Computed values

formula & symmetry & theory & cell volume per atom [Å^3/atom] & expt. \\
\hline
triclinic C₁₀H₁₇Cl₃CuN₄O & P1̄, No. 2 & r2SCAN+rVV10 & 11 & - \\
monoclinic CoF₅Mg & P2₁/c, No. 14 & r2SCAN+U & 12 & - \\
trigonal InLaO₆W & P3̄1c, No. 163 & DFT (r2SCAN) & 14 & - \\
tetragonal Al₂Te₅ & I4/m, No. 87 & r2SCAN+rVV10 & 32 & - \\
monoclinic C₈H₄Cu₃N₇ & C2/c, No. 15 & r2SCAN+rVV10 & 11 & volume 11.45 Å³/atom (298 K, diffraction) \\
trigonal IrMgO₆Sr & P312, No. 149 & DFT (r2SCAN) & 14 & - \\
rhombohedral Ca₃InPt₈ & R3m, No. 160 & DFT (r2SCAN) & 18 & - \\
monoclinic C₆H₂₀N₂S₆ & P2/c, No. 13 & r2SCAN+rVV10 & 11 & - \\
monoclinic Ba₆Br₃PSb₂ & C2/m, No. 12 & r2SCAN+rVV10 & 40 & - \\
AgPdCl3 & C2/m & r2SCAN+rVV10 & 22 & - \\
HfZr2 & P6/mmm & DFT (r2SCAN) & 23 & - \\
C16H15BrN2O2 & P21 & r2SCAN+rVV10 & 9 & - \\